Calculated properties

- trigonal zinc cadmium oxide ZnCd5O6 (space group P31m, trigonal): optB88-vdW+U computed band gap 0.0 eV; vs measured: ZnCd5O6 (alloy, Fm-3m): optical gap 2.88 eV (film, optical absorption)
- tetragonal AlLaOSe2 (space group P4/nmm, tetragonal): PBE0 computed band gap 2.9 eV
- Ti2Te3 (space group R-3), -1.5% biaxial strain in the (10-10) plane: DFT (PBEsol) computed band gap 0.0 eV
- orthorhombic C16H8Se3 (space group P212121, orthorhombic), at the lattice parameters of C16H8S3: vdW-DF-cx computed band gap 2.4 eV
- triclinic As2In7N3Sb2 (space group P1, triclinic), under an applied pressure of 1 GPa: rMS-RPBEl computed band gap 0.0 eV
- tetragonal cesium iron fluoride Cs2FeF5 (space group P4/mmm, tetragonal): hybrid DFT (HSE06) computed band gap 4.9 eV
- tetragonal Cd5OTe4 (space group I-4m2, tetragonal), -1.2% uniaxial strain parallel to [001]: GW (G₀W₀@r²SCAN) computed band gap 1.3 eV
- orthorhombic cesium lead bromide CsPbBr3 (space group Cmcm, orthorhombic), +2% strain along [100], no Poisson relaxation: revPBE0 computed band gap 4.4 eV
- rhombohedral iron cobalt fluoride FeCoF6 (space group R-3, rhombohedral): DFT (PBEsol) computed band gap 0.0 eV
- triclinic C14H10N4O4 (space group P-1, triclinic), under an applied pressure of 0.5 GPa: HSE06+D3 computed band gap 4.2 eV
- tetragonal U2Ir2Ga intermetallic (space group P4/mbm, tetragonal): PBEsol+SOC computed band gap 0.0 eV
- Mn2Fe3Pt2Ni3 (space group P4/mmm): HISS (remark: not the ground state) computed band gap 0.0 eV